Within PBEsol, manganese aluminum (MnAl) (Pm-3m, #221) (+3% shear, axes [110] and [001]) is found to have a magnetic moment of 0.9 μB/atom.
intermetallic MnFePdNi (P4mm, #99) was studied in PBE, where its magnetic moment equals 1.9 μB/atom.
Measurements on Fe5B2Si (I4/mcm) find a saturation moment per atom of 1.169 μB (tetragonal Cr5B3-type, powder, 10 K, M(H) magnetisation). Within RPBE, Fe5B2Si (I4/mcm, #140) is found to have a magnetic moment of 1.1 μB/atom.
When unstrained Fe0.25Co0.25Ni0.25Pd0.25 (alloy, Fm-3m) is measured, the saturation moment per atom is 1.458 μB (50 K, isothermal magnetization curve). Within PBE, FeCoPdNi (Pmmm) (+3% uniaxial strain along [010]) is found to have a magnetic moment of 1.4 μB/atom.
Within rev-vdW-DF2, Cr2PtSe2Te4 (P3m1, #156) (biaxial ε_∥ = -1.5%, (0001) plane) is found to have a magnetic moment of 0.6 μB/atom.
Within r2SCAN, intermetallic Mn3Co2Ni7 (P2/m, #10) (biaxial ε_∥ = +1.6%, (001) plane) is found to have a magnetic moment of 1.6 μB/atom.
Within PBEsol, intermetallic FeCo2Pt (Cm, #8) is found to have a magnetic moment of 1.7 μB/atom.
Sb2RuAlO6 (C2/m, #12) (pressure: 12 GPa) was studied in PBE, where its magnetic moment equals 0.1 μB/atom.
CoNiC2O6 (R-3, #148) (biaxial ε_∥ = -0.8%, (10-10) plane) was studied in PBE, where its magnetic moment equals 0.1 μB/atom.
the strontium chromium niobium oxide SrCr2Nb2O9 (Cmc21, #36) was studied in r2SCAN, where its magnetic moment equals 0.4 μB/atom.
intermetallic KMnBi (P4/nmm, #129) was studied in PBEsol, where its magnetic moment equals 0.0 μB/atom.
intermetallic Fe6GaBi (P-6m2, #187) was studied in LDA, where its magnetic moment equals 1.5 μB/atom.
Within PBE+D3(BJ), VSnS2Se2 (P-6m2) (at 6 GPa) is found to have a magnetic moment of 0.1 μB/atom.
B2 NiMn was studied in PBE, where its magnetic moment equals 2.2 μB/atom.
Within PBEsol, antiperovskite ZnCo3C (magnetic moments reversed on every other (111) plane) is found to have a magnetic moment of 0.0 μB/atom.
Within PBE+U, Ca2CoGe2O7 (P-421m, #113) is found to have a magnetic moment of 0.0 μB/atom.